Task: estimate the r²SCAN result for the (10-10) face of trigonal V4Au2CN in No. 164 (7.6 Å thick film).
Answer: work function 3.6 eV

Q: What does GGA-PBEsol give for Se_I in a sheet of CaI2 (sublattice concentration 1/24)?
A: The net spin moment of the cell is 1 μB and the largest spin moment on one atom is 0.582 μB.

Task: estimate the HSE result for the (110) face of tetragonal Sc5Sb4S in No. 139 (11.4 Å thick film).
Answer: work function 3.9 eV

Q: What does r²SCAN give for the (100) surface of CaRh2GaGe in I4mm (4.2 Å film)?
A: The mean distance to the nearest neighbour is 2.523 Å, the distance between the film's outermost nuclei is 2.587 Å and the shortest distance between two atoms is 2.373 Å.

Task: estimate the HISS result for tetragonal CuO in No. 131.
Answer: density of states within about 0.4 eV of the Fermi level 0.403 states/eV per atom

Q: What does r²SCAN give for a neutral O vacancy (next to 3 In and 1 Zn) in MgZnIn4O8 in R3m (28-atom cell, from the pure elements)?
A: The defect formation energy is 4.5 eV.

Q: What does GGA-PBEsol give for neutral Ti_W in cubic TiW2 in No. 227 (supercell of 24 atoms)?
A: The density of states within about 0.4 eV of the Fermi level is 0.604 states/eV per atom.

Task: estimate the HSE result for Zn substituting for Cd (site 2 of 6) in Cd8S7Se in Pmm2 (1 in 16).
Answer: calculated widest gap near the Fermi level 1.970 eV and calculated gap between filled and empty levels 1.970 eV

Task: estimate the r²SCAN result for Bi_Sn in a sheet of Sn2GeS2Se4 (doped with 16.7% bismuth).
Answer: work function 6.2 eV

Task: estimate the rMGGAC result for orthorhombic Rb2LiSb in No. 63.
Answer: median energy of the optical transitions 3.575 eV

Task: estimate the LDA result for Pb_Bi (site 2 of 2) in trigonal GeBi4Se7 in No. 164 (sublattice concentration 1/12).
Answer: calculated gap between filled and empty levels 0.000 eV

Task: estimate the r²SCAN result for tetragonal Cu2CdSnBi2 in No. 115 (remark: doubtful).
Answer: density of states within about 0.4 eV of the Fermi level 0.326 states/eV per atom and energy of mixing from CuSnBi and CuCdBi in the F-43m structure 8.339 meV/atom

Task: estimate the PET-OMat-S (machine-learned potential) result for orthorhombic Ti6CrMnIr4 in No. 38.
Answer: shear modulus (Hill average) 95.74 GPa, Young's modulus (Hill average) 248.7 GPa, highest zone-centre vibration of the computed cell 367.3 cm⁻¹, energy of mixing from Ti6CrMn5 and Ti6CrIr5 in the Cmmm structure -73.32 meV/atom, Poisson's ratio (Hill average) 0.299 and longitudinal speed of sound in a polycrystal 5.482 km/s

Task: estimate the optB86b-vdW result for tetragonal Rh2CoAl4 in No. 123.
Answer: density of states within about 0.4 eV of the Fermi level 0.467 states/eV per atom

Task: estimate the GGA-PBEsol result for a neutral Sn-on-Ca antisite in CaZn2Sn2 in P4/nmm (30-atom cell, from the pure elements).
Answer: defect formation energy 2.3 eV

Q: What does HSE give for Sb substituting for Sn (3-fold site) in Sn3O4 in P21/c (1 in 12)?
A: The calculated widest gap near the Fermi level is 1.442 eV and the calculated gap between filled and empty levels is 0.000 eV.
In the lab, Sn3O4 (P21/c) shows a band gap of 2.46 eV (powder, nanostructure, UV-vis diffuse reflectance).